Calculated properties

- Mo2CGe in P-6m2: GGA-PBE average volume per atom 13.0 Å3/atom
- δ-AuSn in P63/mmc: SevenNet-l3i5 (machine-learned potential) average volume per atom 23.9 Å3/atom [experimental value: volume = 22.35 Å³/atom (diffraction)]